DFT results

IrPtCu [P3m1, #156], in the unit cell of CoPtCu by DFT-PBEsol -> mean density of states in a window of roughly ±0.2 eV centred on E_F 1.164 states/eV per atom, ⟨v_F⟩ 3.780 10⁵ m/s
InBN2 [P-4m2], +1% uniaxial strain along [110] by PET-MAD-S 1.6 (machine-learned potential) (remark: without LO-TO splitting) -> ω_max(Γ) 900 cm⁻¹
WMoTe4, freestanding sheet, under an in-plane biaxial strain of +1% by DFT-r2SCAN -> valence band maximum below the vacuum level 4.95 eV
Pd2AuIn2 [P3m1] by PET-OMat-S (machine-learned potential) -> lowest zone-center optical phonon frequency (negative if imaginary) 61.86 cm⁻¹
PtNi3Ge2Si2 [Pm, #6], (100)-plane biaxial strain: +3.6% by DFT (LDA) -> mean density of states in a window of roughly ±0.2 eV centred on E_F 0.376 states/eV per atom
TiWTaC3 [P3m1, #156], (0001)-plane biaxial strain: -0.5% by DFT-PBEsol -> relative change in the (0001) interplanar spacing 0.420 %
Ni3Sn2Sb2 [C2/m, #12], uniaxially strained by +3% along [001] by DFT (LDA) -> cell parameter a 11.98 angstrom, b-axis length 3.932 angstrom, lattice parameter c 5.324 angstrom, calculated density 8.925 g cm⁻³, average nearest-neighbor distance 2.533 angstrom, d_min(Ni–first shell) 2.485 angstrom
indium(III) antimonide [Pmmn, #59], (100)-plane biaxial strain: +0.5% by MACE-MPA-0 (machine-learned potential) -> average volume per atom 28.4 Å3/atom [experiment: unstrained InSb (F-43m): volume 33.98 Å³/atom (diffraction)]
Ga8Te3Se2S3 [P4mm, #99] by DFT (LDA) (remark: doubtful: it includes the strain energy of another functional's geometry) -> E_f -0.13 eV per atom
51R-SiC [R3m], -0.75% uniaxial strain along [0001] by DFT-r2SCAN -> strain energy 1.038 meV per atom, σ (uniaxial, tension positive) -4.312 GPa
titanium orthosilicate [P2, #3], (100)-plane biaxial strain: -1.5% by DFT-PBEsol (remark: doubtful) -> directionally averaged hole effective mass (harmonic mean) 2.401 m_e
TiCoNiSi6 [P3m1], +2% uniaxial strain along [11-20] by PET-OMat-S (machine-learned potential) -> strain energy 2.293 meV per atom, σ (uniaxial, tension positive) 2.600 GPa
MgTi11Si8 [P4/m] by WC -> mean density of states in a window of roughly ±0.4 eV centred on E_F 0.749 states/eV per atom
TaWN2 [Pmm2, #25] by PET-OMat-S (machine-learned potential) -> average volume per atom 10.7 Å3/atom
YSc2AlN4 [Cm, #8], (100)-plane biaxial strain: -1.5% by DFT-PBEsol (remark: doubtful: the gap is so narrow that the bands may be inverted) -> average electron effective mass 0.24 m_e
Cd3B2Pb3C2 [P-6m2, #187] by PET-MAD-S 1.6 (machine-learned potential) -> average volume per atom 19.4 Å3/atom